At the HSE12s level, NbV2RuN4 [P3m1] shows a calculated band gap of 0.00 eV.

According to HSE03+SOC, orthorhombic MoW<sub>2</sub> [Cmme] has a calculated band gap of 0.00 eV.

At the LAK level, tetragonal HfTiNbN<sub>3</sub> [I4mm] (pressurized to 3 GPa) shows a calculated band gap of 0.00 eV.

At the HSE06 level, tetragonal CaNi<sub>2</sub>As<sub>2</sub> [I4/mmm] (at the lattice parameters of CaRu<sub>2</sub>As<sub>2</sub>) shows a calculated band gap of 0.00 eV. As measured, unstrained CaNi2As2 (I4/mmm) has a band gap of 0 eV (a metal, no gap).

At the LDA level, tetragonal Mg<sub>2</sub>Y<sub>2</sub>HgAu<sub>3</sub> [I4mm] shows a calculated band gap of 0.00 eV.

At the HSE06 level, InAl4N5 [Imm2] shows a calculated band gap of 3.42 eV. In the lab, Al0.8In0.2N (alloy, P63mc) shows a band gap of 4.44 eV (film, in the basal plane, 300 K, spectroscopic ellipsometry).

According to HSE06, rhombohedral Sr<sub>6</sub>Ca<sub>2</sub>N<sub>4</sub>Se [R3m] has a calculated band gap of 0.72 eV.

According to PBEsol+SOC, tetragonal Ba<sub>2</sub>MnZn<sub>2</sub>As<sub>2</sub>O<sub>2</sub> [I4/mmm] has a calculated band gap of 0.00 eV.

According to GLLB-SC, zinc-blende GaN [F-43m] has a calculated band gap of 2.94 eV. When it is measured, the band gap is 3.24 eV (zincblende, 300 K, direct).

At the r2SCAN+D3(BJ) level, monoclinic indium tantalate [C2/m] shows a calculated band gap of 4.12 eV.

At the DD-RSH-CAM+SOC level, monoclinic Cs<sub>2</sub>WO<sub>2</sub>S<sub>2</sub> [C2/c] (-2.25% equibiaxial strain in (001), other strain components zero) shows a calculated band gap of 4.97 eV.

According to HSE06, rhombohedral MgCd<sub>3</sub>SSe<sub>3</sub> [R3m] (-1% (0001) biaxial strain) has a calculated band gap of 1.83 eV.

At the HISS level, tetragonal Sr<sub>2</sub>CaCu [P4mm] (at the lattice parameters of Sr<sub>2</sub>CaAu) shows a calculated band gap of 0.00 eV.

At the HSE06 level, orthorhombic Ga<sub>5</sub>As<sub>4</sub>P [Imm2] shows a calculated band gap of 1.54 eV. In the lab, GaP0.2As0.8 (alloy, F-43m) shows a band gap of 1.65 eV (300 K, direct, electroreflectance).

At the HSE06 level, L12 Ni<sub>3</sub>Sn (+3% equibiaxial strain in (001), other strain components zero) shows a calculated band gap of 0.00 eV. Experiment gives unstrained Ni3Sn (P63/mmc) a band gap of 0 eV (a metal, no gap).

At the r2SCAN+rVV10 level, tetragonal Ta<sub>2</sub>V<sub>2</sub>WMo [P4mm] shows a calculated band gap of 0.00 eV.

At the HSE06 level, Sr2Cu2MgO2Se2 [I4/mmm] shows a calculated band gap of 2.44 eV.

According to DD-RSH-CAM, monoclinic indium dibromide [C2/m] has a calculated band gap of 4.31 eV.

At the WC level, orthorhombic ZrNiB<sub>4</sub> [Cmmm] shows a calculated band gap of 0.00 eV.

At the revTPSS level, ScTa5 [Cmmm] shows a calculated band gap of 0.00 eV.

At the HSE06 level, tetragonal silver gallium oxide [I-42d] (uniaxial [110] strain of -1.2%) shows a calculated band gap of 1.61 eV. In the lab, unstrained AgGaO2 (β, cristobalite type) shows a band gap of 2.18 eV.

At the PBEsol level, trigonal Pb<sub>5</sub>ZnS<sub>6</sub> [P-3m1] shows a calculated band gap of 0.00 eV.

At the r2SCANh level, In4PAsSb2 [Pmm2] (at 1.5 GPa) shows a calculated band gap of 0.63 eV.

At the MS2 level, Ti₃AgN [P6₃/mmc, No. 194] shows a calculated band gap of 0.00 eV.